Simulation summary

When AgMo6S8 in R-3 is calculated with r2SCAN, the energy of formation is -0.75 eV per atom.

We ran r2SCAN on BaTiO3 (barium titanate) in Amm2 and found that its energy of formation is -3.41 eV per atom. When BaTiO3 (P4mm) is measured, the formation enthalpy is -1660 kJ/mol, or -3.441 eV/atom (298 K, Barin's thermochemical tables).

We ran r2SCAN on Sr3InAs3 in Cmce and found that its energy of formation is -1.17 eV per atom.

We ran r2SCAN+rVV10 on CdRu15C64O64 in C2/m and found that its energy of formation is -0.67 eV per atom.

We ran r2SCAN on Pd6Au5As in Immm and found that its energy of formation is -0.19 eV per atom.

We ran r2SCAN+rVV10 on Cs20CBi16 in P1 (no spin) and found that its energy of formation is -0.43 eV per atom.

When Mg7GaV8O16 in P-1 is calculated with r2SCAN, the energy of formation is -2.45 eV per atom.

When MoSI in F-43m is calculated with r2SCAN, the energy of formation is -0.73 eV per atom.

When HfZr3O8 in P-1 is calculated with r2SCAN, the energy of formation is -3.77 eV per atom.

We ran r2SCAN on beta-ThNi2P2 and found that its energy of formation is -1.07 eV per atom.

We ran r2SCAN on Ba3Sb2O8 in R-3m and found that its energy of formation is -2.33 eV per atom.

When HgCd2Te3 in Cc is calculated with r2SCAN+rVV10, the energy of formation is -0.40 eV per atom.

When CoGe (cobalt monogermanide) in Pm-3m is calculated with r2SCAN, the energy of formation is 0.11 eV per atom.

We ran r2SCAN+rVV10 on Th5Ge4As in I4/m and found that its energy of formation is -1.06 eV per atom.

We ran r2SCAN on GaSbO2 in P6_3/mmc and found that its energy of formation is -1.40 eV per atom.

When Hg24Zn7MoSe32 in C2 is calculated with r2SCAN+rVV10, the energy of formation is -0.33 eV per atom.

When CaFe3Ti4O12 in Im-3 is calculated with r2SCAN+U, the energy of formation is -2.78 eV per atom.

When Rb16Fe15TiF48 in I4/mmm is calculated with r2SCAN+U, the energy of formation is -2.81 eV per atom.

We ran rev-vdW-DF2 on ScIn2S4 in R-3m and found that its energy of formation is -0.99 eV per atom.

We ran r2SCAN+U on Sc11W12MoO48 in P2/m and found that its energy of formation is -2.85 eV per atom.

We ran HSE06 on Ba2Si5N8 in Pmn2_1 and found that its energy of formation is -1.25 eV per atom.

We ran r2SCAN on Sc4Si2N in Immm and found that its energy of formation is -0.96 eV per atom.

We ran r2SCAN on Y6Bi17RhO36 in P1 and found that its energy of formation is -1.83 eV per atom.

When RbC4O3N2H4Cl in P2_1/c is calculated with r2SCAN, the energy of formation is -0.80 eV per atom.